Calculated properties

crystal	space group	case	method	remark	result	experimental value
Sc3In	Pm-3m	-	r2SCAN	-	average volume per atom 23.2 Å³ per atom	Sc3In (P63/mmc): volume 23.13 Å³/atom (diffraction)
LuZnPO	R-3m, rhombohedral	[0001] axis strained uniaxially by -1.2%	HSE06	-	calculated band gap E_g 1.93 eV	-
La3Cu2Li4	C2/m, monoclinic	-	HSE06	-	average volume per atom 25.1 Å³ per atom	-
MoFe2AuN	P4/mmm, tetragonal	-	LAK	doubtful	electronic DOS in a window of about ±0.2 eV centered on the Fermi energy 0.676 states/eV per atom; spin polarization near E_F -56.88 %; largest local magnetic moment (spin contribution) 3.092 μB	-
Sr2AuCuP2	P-6m2, hexagonal	-	HISS	-	stiffness matrix element C44 39.21 GPa; VRH Poisson's ratio 0.227; aggregate compressional wave velocity V_P 4.633 km s⁻¹; shear sound speed (polycrystalline) 2.754 km s⁻¹; Debye temperature from elastic constants 324.2 K	-
HgAl2Po4	I-4, tetragonal	under biaxial strain of +3% in the (001) plane	r2SCAN	-	average volume per atom 36.6 Å³ per atom	-
GaAl6NAs6	Cm, monoclinic	[100] axis strained uniaxially by +2.4%	r2SCAN	-	average volume per atom 20.7 Å³ per atom	-
delta-AuSn	P63/mmc	-1% biaxial strain in the (0001) plane	HSEsol	-	calculated band gap E_g 0.00 eV	unstrained AuSn (B8_1, P63/mmc): band gap 0 eV (a metal, no gap)
C4H9NO2Se	P-1, triclinic	-	LDA	-	calculated minimum direct band gap 3.856 eV	-
MgAg2MnO4	P2/m, monoclinic	under biaxial strain of -2.25% in the (001) plane	N12	-	largest local magnetic moment (spin contribution) 2.621 μB; E(ε) − E(0) 10.70 meV per atom; average in-plane normal stress (+ tensile, − compressive) -6.487 GPa	-
Cs2RbFeF6	I4/m, tetragonal	ferromagnetic (001) planes stacked antiferromagnetically	r2SCAN	-	net spin moment 0.00 μB per atom	-
CsSbN2	Fd-3m, cubic	-	PET-OMat-S (machine-learned potential)	without LO-TO splitting	top zone-centre optical mode 970 cm^-1	-
LaPtGa2	Cmmm	-	HSE06	-	calculated band gap E_g 0.00 eV	-
VFeCoPt	Pmmm, orthorhombic	-	r2SCAN	doubtful	electronic DOS in a window of about ±0.2 eV centered on the Fermi energy 0.520 states/eV per atom; Fermi velocity averaged over the Fermi surface 3.359 10⁵ m/s; spin polarization near E_F -85.95 %; shear modulus (VRH average) 118.0 GPa; modulus of elasticity (Hill average) 291.7 GPa; largest local magnetic moment (spin contribution) 2.784 μB	-
TaCo6Ag5	Cmmm, orthorhombic	-	vdW-DF2	-	electronic DOS in a window of about ±0.4 eV centered on the Fermi energy 1.181 states/eV per atom; spin polarization near E_F -64.45 %; largest local magnetic moment (spin contribution) 1.337 μB	-
LaY2Al3O9	Cm, monoclinic	-	PBEsol	-	ΔE_f -3.19 eV atom⁻¹	-
Ba2NiP2	I4/mmm, tetragonal	P = 2 GPa	r2SCAN	-	average volume per atom 30.2 Å³ per atom	-
L21 MnCo2Si	-	under biaxial strain of +1.2% in the (001) plane	r2SCAN	-	average volume per atom 11.0 Å³ per atom	unstrained MnCo2Si (Fm-3m): volume 11.09 Å³/atom (diffraction)
CoCu3	P4/nmm	-	PBEsol	-	ΔE_f 0.05 eV atom⁻¹	-
Ge2TeS3	C2	-1% uniaxial strain along [010]	revTPSS	doubtful	hole effective mass (harmonic mean over directions) 0.680 mₑ	-
montroydite (mercury monoxide)	Pnma, orthorhombic	[100] axis strained uniaxially by -0.75%	rev-vdW-DF2	-	electron effective mass m* 1.05 mₑ	-
V3Te2Se4	Cm, monoclinic	-	optB88-vdW	-	electronic DOS in a window of about ±0.2 eV centered on the Fermi energy 0.565 states/eV per atom	-
Ag2Si3	P-3m1, trigonal	fixed Pt2Si3 cell	HSE06	-	electronic DOS in a window of about ±0.2 eV centered on the Fermi energy 0.324 states/eV per atom	-
BeCu2ZrS4	P1, triclinic	-	PBEsol	-	electron effective mass m* 0.99 mₑ	-